Simulation summary

| crystal | symmetry | system | method | remark | result | experiment |
|---|---|---|---|---|---|---|
| TaTi | #65 | - | SevenNet-l3i5 (machine-learned potential) | - | lowest optical phonon at the zone centre (negative if imaginary) 74.25 cm⁻¹ | - |
| BiRuO3 | R3c | +2.25% shear strain between [0001] and [1-100] | r²SCAN | - | mean distance to the nearest neighbour 2.111 Å; shortest distance from Ru to its first shell of neighbours 2.040 Å; longest distance from Ru to its first shell of neighbours 2.084 Å | - |
| Ti2Al3C4 | P63/mmc | - | r²SCAN+SOC | - | density of states within about 0.4 eV of the Fermi level 0.154 states/eV per atom | - |
| Mo2TiHf | #10 | - | r²SCAN | - | volume 17.0 Å³ per atom | - |
| GaAlS3 | Cc | - | r²SCAN | - | hole mass (harmonic mean over directions) 1.422 m_e | - |
| Sn2SSe | - | sheet | GGA-PBE | - | mean in-plane Young's modulus of the sheet 27.65 N/m | - |
| GaCuSi | #215 | - | revPBE | - | density of states within about 0.4 eV of the Fermi level 0.275 states/eV per atom | - |
| Ag2CoSnO4 | C2/m | spins ferromagnetic | LDA | doubtful: it includes the strain energy of another functional's geometry | formation energy -1.02 eV per atom | - |
| PtIrMoW | #25 | - | r²SCAN | - | lattice constant a 2.757 Å; lattice constant b 4.468 Å; lattice constant c 4.880 Å; density 18.43 g/cm³; mean distance to the nearest neighbour 2.741 Å; shortest distance from Mo to its first shell of neighbours 2.736 Å | - |
| SOD-MgO | - | - | LDA | - | volume 14.3 Å³ per atom | MgO (Fm-3m): volume = 9.34 Å³/atom (diffraction) |
| WHfN2 | #164 | - | revPBE | - | density of states at the Fermi level 0.182 states/eV per atom; mean Fermi velocity 4.153 10⁵ m/s | - |
| Ta2CaO6 | #136 | - | r²SCAN | doubtful: it includes the strain energy of another functional's geometry | formation energy -3.24 eV per atom | - |
| Li2TaNbO6 | R-3 | -4.5% biaxial strain in the (0001) plane, other dimensions held | HSE06@PBE | - | calculated smallest direct gap 5.201 eV | - |
| HfWO5 | Pm | - | PET-OMat-S (machine-learned potential) | - | volume 14.3 Å³ per atom | - |
| NaLaW2O8 | I-4 | +1% uniaxial strain along [001] | GGA-PBE | - | energy relative to the unstrained cell 0.171 meV/atom; uniaxial stress, positive in tension 0.748 GPa | - |
| Nb2Ti3HfN6 | #123 | - | PET-OMat-S (machine-learned potential) | - | volume 10.5 Å³ per atom | - |
| Cu8Sb3As | #99 | - | SevenNet-l3i5 (machine-learned potential) | - | elastic constant C44 18.08 GPa; Poisson's ratio (Hill average) 0.414; longitudinal speed of sound in a polycrystal 3.683 km/s; transverse speed of sound in a polycrystal 1.413 km/s; elastic Debye temperature 189.4 K | - |
| Zn3MgS2Te2 | #156 | - | PBE+D3(BJ) | - | bulk modulus 54 GPa | - |
| NiRu2Co | #8 | - | GGA-PBEsol | - | mean distance from the Ru site to its 12 nearest neighbours 2.568 Å | - |
| CrHf4N5 | #87 | - | GGA-PBEsol | - | net magnetic moment 0.19 μB per atom | - |
| Ni2LiSi | #194 | - | SevenNet-l3i5 (machine-learned potential) | without LO-TO splitting | highest zone-center phonon frequency 439 cm⁻¹ | - |
| ScCsRb2F6 | #87 | +2.4% equibiaxial strain in (110) | GGA-PBEsol | - | energy relative to the unstrained cell 3.783 meV/atom; mean in-plane stress, positive in tension 1.393 GPa | - |
| Na5PF2 | #123 | pressurized to 12 GPa | PBE+D3(BJ) | - | calculated band gap 0.00 eV | - |
| Ta4WN5 | P-6m2 | - | GGA-PBEsol | - | formation energy -1.14 eV per atom | - |
| LiBSe2 | #156 | ε_biax = +3% in the (0001) plane, all other strains zero | LDA | without LO-TO splitting | highest zone-center phonon frequency 763 cm⁻¹ | - |
| Rb5PI2 | P4/mmm | at 1 GPa | PBE+D3(BJ) | - | lattice constant a 5.818 Å; lattice constant c 11.62 Å; density 3.006 g/cm³; mean distance to the nearest neighbour 3.456 Å; shortest distance from P to its first shell of neighbours 3.629 Å; longest distance from P to its first shell of neighbours 3.629 Å | - |
| cubic perovskite CaCsF3 | - | - | PET-OMat-S (machine-learned potential) | - | longitudinal speed of sound in a polycrystal 4.576 km/s; transverse speed of sound in a polycrystal 2.610 km/s; elastic Debye temperature 322.3 K | - |
| HfGeSi2O8 | #82 | - | GGA-PBEsol | - | formation energy -2.60 eV per atom | - |
| NbHfO4 | #115 | fixed HfTiO4 cell | LDA | - | density of states within about 0.2 eV of the Fermi level 0.704 states/eV per atom | - |
| Cu5Ni | #12 | ε_biax = +2% in the (001) plane, all other strains zero | GGA-PBEsol | - | density of states within about 0.2 eV of the Fermi level 0.429 states/eV per atom; energy relative to the unstrained cell 8.181 meV/atom | - |
| Ga4As3P | #215 | - | SevenNet-0 (machine-learned potential) | - | volume 22.9 Å³ per atom | - |
| Ga4SeS3 | #156 | +1.5% equibiaxial strain in (0001) | HSE06@PBE | - | calculated band gap 1.85 eV | - |